Computed values

formula, space group, case, expt., functional, remark, result
FeWS2Se2, C2/m, on the lattice of SnWS2Se2, -, HLE17, -, density of states N(E) averaged over approximately EF ± 0.2 eV 0.698 states/eV per atom; largest atomic spin magnetic moment 3.409 μB
Sc₂MoS, "R3̄m, #166", -, -, PBEsol, without LO-TO splitting, top zone-centre optical mode 344 cm^-1
double perovskite Ba₂MgWO₆, -, -, volume = 13.35 Å³/atom (diffraction), HSE06, -, mean atomic volume 13.3 Å3/atom
Co₈RhIr, "P3m1, #156", -, -, r2SCAN, doubtful: it includes the strain energy of another functional's geometry, ΔHf 0.04 eV per atom
BeMgGe2P4, I-4, -, -, r2SCAN, -, hole effective mass (harmonic mean over directions) 0.320 m_0
WCo₃, "R3̄m, #166", -, -, r2SCAN, -, magnetization M 0.36 μB/atom
AgCu₂Al₄, "Cmmm, #65", -, -, HSE06, -, computed bandgap 0.00 eV
AsSeF, "P2₁, #4", -, -, rMS-RPBEl, doubtful: it includes the strain energy of another functional's geometry, ΔHf -0.79 eV per atom
C₁₄H₈S₆, "P2₁/c, #14", at 2 gigapascals, "C14H8S6 (P21/c) at ambient pressure: volume = 13.42 Å³/atom (298 K, diffraction)", r2SCAN+D3(BJ), -, mean atomic volume 11.5 Å3/atom
UNCl, "P4/nmm, #129", -, volume = 17.97 Å³/atom (diffraction), r2SCAN, -, mean atomic volume 18.5 Å3/atom
Ba₃CaTa₄Ir₄, "I4mm, #107", +2.4% uniaxial deformation along [100], -, OFR2, -, density of states N(E) averaged over approximately EF ± 0.4 eV 0.835 states/eV per atom
Al5N2As3, R3m, -, -, PET-OMat-S (machine-learned potential), -, elastic constant C44 34.30 GPa; Poisson's ratio νH in the Hill approximation 0.327; empirically estimated Vickers hardness 5.060 GPa; longitudinal sound speed in the polycrystalline material 6.008 km s⁻¹; shear sound speed (polycrystalline) 3.045 km s⁻¹; Debye temperature derived from elastic moduli 389.1 K
Al₃SiCP₂N, "Pm, #6", -, -, HSE06, doubtful: it includes the strain energy of another functional's geometry, ΔHf -0.58 eV per atom
Mg5SSe4, Immm, -, -, PBEsol, -, compression modulus 68 GPa
Al₅PAs₄, "Imm2, #44", -, -, GFN1-xTB (tight binding), -, Debye temperature derived from elastic moduli 345.7 K
Sb₂Ga₂SSe₅, "Cm, #8", -0.75% uniaxial deformation along [001], -, rev-vdW-DF2, -, energy relative to the unstrained structure 0.284 meV atom⁻¹; uniaxial normal stress (compression negative) -0.413 GPa